lanthanum copper oxide La3Cu2O6 in I4/mmm by r²SCAN → volume per atom 14.1 Å³/atom
Na2SrTa2Nb2O8 in Amm2 by HSE → volume per atom 12.0 Å³/atom
Mg2Hg in P4/nmm by r²SCAN → volume per atom 21.7 Å³/atom; vs measured: Mg2Hg (Pnma): volume 21.05 Å³/atom (diffraction)
Be2Mn2Al3Rh5Se16 in P2/m by r²SCAN → volume per atom 20.1 Å³/atom
vanadium carbide V5C2 in C2/c by r²SCAN → volume per atom 10.6 Å³/atom
BeGaBO4 in I-4 by r²SCAN → volume per atom 8.6 Å³/atom
intermetallic Pt3InGa2 in P6/mmm by GGA-PBEsol → volume per atom 18.1 Å³/atom
lanthanum thorium silicide La3ThSi8 in P6/mmm by r²SCAN → volume per atom 21.3 Å³/atom
BaTeF in Cmce by r²SCAN → volume per atom 29.0 Å³/atom
SrGaAsTe in Cmc21 by r²SCAN → volume per atom 30.2 Å³/atom
NaLi11Ag6BiSb5 in P-4m2 by r²SCAN → volume per atom 18.7 Å³/atom
PdAg6Sn4Si6As12 in I-43m by r²SCAN → volume per atom 22.9 Å³/atom
TaSiN3 in C2/m by r²SCAN → volume per atom 10.8 Å³/atom
titanium oxide Ti7O11 in C2/m by r²SCAN → volume per atom 10.6 Å³/atom
Y4As3 in R-3m by optB86b-vdW → volume per atom 26.3 Å³/atom
NaMoOBr2F3 in C2/m by rev-vdW-DF2 → volume per atom 19.7 Å³/atom
intermetallic RhPt in P2/m by GGA-PBEsol → volume per atom 14.3 Å³/atom
theta-CuGa2 in P4/mmm by r²SCAN → volume per atom 15.2 Å³/atom; vs measured: volume 15.59 Å³/atom (diffraction)
VBO4 in P3121 by r²SCAN → volume per atom 11.8 Å³/atom
cinnabar-type HgSe in P3221 by r2SCAN+rVV10 → volume per atom 26.3 Å³/atom; vs measured: HgSe (F-43m): volume 28.15 Å³/atom (diffraction)
Zn7Ga24O4N26 in Imm2 by r²SCAN → volume per atom 12.8 Å³/atom
Mo2Si2O7 in P21/c by r2SCAN+U → volume per atom 11.7 Å³/atom
lithium copper germanide Li2CuGe in F-43m by r²SCAN → volume per atom 12.9 Å³/atom
CaMnSiS4 in I-4 by r²SCAN → volume per atom 21.9 Å³/atom
zirconium cobalt antimonide Zr5CoSb3 in P63/mcm by GGA-PBEsol → volume per atom 20.0 Å³/atom
indium tin selenide In2SnSe4 in P-3m1 by r²SCAN → volume per atom 30.4 Å³/atom
iron tungsten oxide Fe2WO5 in Cc by r2SCAN+U → volume per atom 11.5 Å³/atom
HgCd3In2As2S4 in P1 by HSEsol → volume per atom 25.7 Å³/atom
CuAu-ordered Ga2SbAs by HSE06+D3 → volume per atom 24.8 Å³/atom
CdZn2(CN2)3 in F222 by r2SCAN+rVV10 → volume per atom 13.9 Å³/atom
intermetallic Sc3Hf3Os4Ir2 in P4/mmm by r²SCAN → volume per atom 16.8 Å³/atom
CrB4O6N in P63mc by r2SCAN+U → volume per atom 7.9 Å³/atom